PET-OMAD-S (machine-learned potential) predicts that ScZrV2Bi2 [I4mm] has a heat of formation of -0.16 eV/atom.
GGA-PBEsol predicts that Y2Hf2O7 [C2/m, monoclinic] has a lowest optical-branch frequency at the BZ center (negative for an imaginary mode) of 62.06 cm-1.
r²SCAN predicts that CuAu-ordered Al0.5Ga0.5N (remark: doubtful: two programs disagree under PBEsol) has a lattice thermal conductivity κL along c at 300 K of 122.3 W m-1 K-1.
evGW0@PBEsol predicts that ordered AlAs0.2Sb0.8 [I-4, tetragonal] has a theoretical minimum vertical band gap of 2.103 eV.
PET-OMAD-S (machine-learned potential) gives Cd3Hg2STe4 [Imm2, orthorhombic] a bulk modulus B of 43 GPa.
r²SCAN predicts that Sr4CoAu [P4/mmm, tetragonal] has an a of 5.423 Å, a c-axis length of 7.697 Å, a mass density of 4.449 g cm⁻³ and an avg. NN distance rNN of 3.314 Å.
AM05 gives V3Fe [Pm-3n, cubic] an atomic volume of 12.1 A^3/atom.
WC predicts that YCuTe2 [P-3m1, trigonal] has an atomic volume of 24.8 A^3/atom.
Experimentally, NiWO4 (P2/c) has a band gap of 3.0 eV (monoclinic wolframite, powder, 300 K, optical absorption). r²SCAN predicts that NiWO4 [P2/c] (remark: not the ground state) has a theoretical Eg of 1.71 eV.
PET-OMAD-S (machine-learned potential) gives SrZrSi2O7 [C2, monoclinic] ((001)-plane biaxial strain: +2%) a strain energy Es of 6.129 meV/atom and a mean biaxial stress (tension positive) of 3.808 GPa.
PET-OMat-S (machine-learned potential) predicts that Nb10CoRh [C2/m, monoclinic] ((100)-plane biaxial strain: +1.5%) has a strain energy Es of 5.555 meV/atom and a mean biaxial stress (tension positive) of 3.336 GPa.
PET-MAD-S 1.6 (machine-learned potential) gives SnPb6S3Te4 [Cm, monoclinic] (remark: without LO-TO splitting) a maximum zone-center phonon frequency (no LO-TO splitting) of 217 cm-1.